{"compound": "CaF₄Sn", "space_group": "P4/nmm, No. 129", "method": "HSE06@PBE", "calculated smallest valence-to-conduction band gap at the same k-point [eV]": 4.473}
{"compound": "ordered Zr₀.₅Hf₀.₅O₂", "space_group": "P-4m2, No. 115", "method": "GW (G0W0 from PBE)", "calculated smallest valence-to-conduction band gap at the same k-point [eV]": 5.919}
{"compound": "As₂Cr₂I₂V", "space_group": "C2/m, No. 12", "system": "biaxial ε∥ = +2%, (001) plane", "method": "PBEsol", "cell volume per atom [Å^3/atom]": 22.7}
{"compound": "3R-GaSe", "system": "biaxial ε∥ = +1.6%, (0001) plane", "observed": "unstrained GaSe (P63/mmc): volume = 24.24 Å³/atom (diffraction)", "method": "SevenNet-0+D3(BJ) (machine-learned potential)", "cell volume per atom [Å^3/atom]": 25.4}
{"compound": "Ge₆SiSn₅", "space_group": "P3m1, No. 156", "method": "PBEsol", "unit cell dimension a [Å]": 4.224, "cell length c [Å]": 21.17, "mass density [g/cc]": 5.368, "nearest-neighbor distance averaged over all atoms [Å]": 2.551, "min. Si–1NN distance [Å]": 2.531, "maximum first-shell bond length around silicon [Å]": 2.588}
{"compound": "Mo4SSe7", "space_group": "Pm", "system": "+2.4% uniaxial strain along [100]", "method": "rVV10", "remark": "doubtful", "average electron effective mass [mₑ]": 0.58}
{"compound": "GeSi₅", "space_group": "P3m1, No. 156", "system": "biaxial ε∥ = +2.25%, (0001) plane", "method": "MS2", "cell volume per atom [Å^3/atom]": 21.3}
{"compound": "AlInTe₃", "space_group": "P6₃/mmc, No. 194", "method": "r2SCAN", "remark": "doubtful: it includes the strain energy of another functional's geometry", "E_f [eV/atom]": -0.29}
{"compound": "BeCd₂Se₄Zn", "space_group": "Pm, No. 6", "method": "PBE", "min. Cd–1NN distance [Å]": 2.607, "maximum first-shell bond length around cadmium [Å]": 2.650}
{"compound": "ScInSe2Te", "system": "sheet", "method": "PBEsol", "remark": "doubtful", "valence band maximum below the vacuum level [eV]": 5.01}
{"compound": "FNbP", "space_group": "Cmmm, No. 65", "system": "-1.2% [010] uniaxial strain", "method": "PBEsol", "unit cell dimension a [Å]": 7.684, "cell parameter along the b axis [Å]": 9.102, "cell length c [Å]": 2.716, "mass density [g/cc]": 4.997, "nearest-neighbor distance averaged over all atoms [Å]": 2.263, "min. Nb–1NN distance [Å]": 2.159}
{"compound": "Al₂NiTi", "space_group": "Pmn2₁, No. 31", "method": "PET-OMat-S (machine-learned potential)", "Voigt–Reuss–Hill shear modulus [GPa]": 48.45, "isotropic Young's modulus in the Voigt–Reuss–Hill (VRH) scheme [GPa]": 128.7}
{"compound": "ordered Ga₀.₅Al₀.₅N", "space_group": "P3m1, No. 156", "method": "HSE06", "calculated band-gap energy [eV]": 4.23}
{"compound": "Au₃Ni₅", "space_group": "I4/mmm, No. 139", "system": "biaxial ε∥ = -2%, (110) plane", "method": "EAM (force field)", "cell volume per atom [Å^3/atom]": 13.1}
{"compound": "Al₂GaN₄Y", "space_group": "Cm, No. 8", "method": "PBEsol", "mass density [g/cc]": 4.486, "nearest-neighbor distance averaged over all atoms [Å]": 1.939, "unit cell dimension a [Å]": 12.03, "cell parameter along the b axis [Å]": 3.285, "cell length c [Å]": 5.681, "interaxial angle β in the conventional cell [deg]": 117.6}
{"compound": "C₂Si₃", "space_group": "Imm2, No. 44", "system": "pressure: 15 GPa", "method": "GFN1-xTB (tight binding)", "electronic DOS in a window of about ±0.2 eV centered on the Fermi energy [states/eV per atom]": 0.251}
{"compound": "YBCO (YBa2Cu3O7)", "system": "+2% uniaxial strain along [100], other dimensions held", "method": "PBEsol", "E_strain [meV per atom]": 3.078, "axial stress under uniaxial loading (tensile positive) [GPa]": 4.203}
{"compound": "Ga₃O₆Sc", "space_group": "Cm, No. 8", "system": "biaxial ε∥ = +2%, (001) plane", "method": "GFN1-xTB (tight binding)", "E_strain [meV per atom]": 6.225, "avg. in-plane stress (+ = tension) [GPa]": 4.514}
{"compound": "SnGe2Si2", "space_group": "R3m", "method": "PBE", "unit cell dimension a [Å]": 4.122, "cell length c [Å]": 50.43, "mass density [g/cc]": 4.297, "nearest-neighbor distance averaged over all atoms [Å]": 2.467, "min. Ge–1NN distance [Å]": 2.420, "maximum first-shell bond length around germanium [Å]": 2.687}
{"compound": "2H-Se₂W", "system": "-1% [1-100] uniaxial strain", "observed": "unstrained Se2W (2H, P63/mmc): band gap = 1.3 eV (time-resolved ARPES)", "method": "optB88-vdW", "calculated band-gap energy [eV]": 0.89}
{"compound": "HfTi3Si4", "space_group": "Pmmm", "method": "PBEsol", "cell volume per atom [Å^3/atom]": 14.9}
{"compound": "C₂MoTa", "space_group": "R-3m, No. 166", "method": "PET-OMat-S (machine-learned potential)", "cell volume per atom [Å^3/atom]": 10.8}
{"compound": "HNaO₄Se", "space_group": "P2₁/c, No. 14", "observed": "HNaO4Se (phase not stated): formation enthalpy = -821.4 kJ/mol (298 K)", "method": "r2SCAN", "E_f [eV/atom]": -1.17}
{"compound": "Al₂CdMgO₈Sc₂", "space_group": "Pm, No. 6", "method": "MACE-MPA-0 (machine-learned potential)", "cell volume per atom [Å^3/atom]": 11.6}